Computed values

According to DFT-HSE06, ZnIn2SnSb4 in I-42m has a computed Eg (direct) of 0.35 eV, a computed band gap in the presence of spin-orbit coupling of 0.09 eV, a mass density of 5.61 g/cc and an E_hull (compound itself excluded from the hull) of 5 meV per atom. According to r²SCAN+rVV10, ScInSe2 in R-3m has a formation enthalpy of -1.36 eV per atom. At the DFT-HSE06 level, CuIn2PSe2 in I-4m2 shows a computed Eg (direct) of 0.81 eV, a computed band gap in the presence of spin-orbit coupling of 0.75 eV, a mass density of 5.30 g/cc and an E_hull (compound itself excluded from the hull) of 2 meV per atom. At the r²SCAN+rVV10 level, half-Heusler LiGaSn shows a mean atomic volume of 20.8 Å3/atom. At the DFT-r2SCAN level, a neutral O vacancy (V_O) in LiTmSiO4 in Pnma (remark: 4f moments left out) shows a vacancy-induced Δμ_tot of 0.00 μB. According to DFT (LDA), Ni2Te in P-3m1 has a compression modulus of 66 GPa. At the r²SCAN+rVV10 level, the MgHgSeS (11-23) surface in R3m shows an E_surf of 0.61 J m⁻². According to r²SCAN+rVV10, the NiB4 (01-12) surface in R-3m (no spin) has an electron work function of 5.11 eV. At the DFT-r2SCAN level, Mn3FeGe2 in Amm2 shows a formation enthalpy of -0.09 eV per atom. At the DFT-r2SCAN level, LiW2O6 in Immm shows a total magnetic moment per atom of 0.00 Bohr magnetons per atom. According to HSE06+D3, ZnInAsTe in Cc has a mean atomic volume of 27.4 Å3/atom. According to r²SCAN+rVV10, BaEr2Se4 in Pnma has a mean atomic volume of 28.0 Å3/atom. In the lab, BaEr2Se4 (Pnma) shows a volume of 27.92 Å³/atom (100 K, diffraction).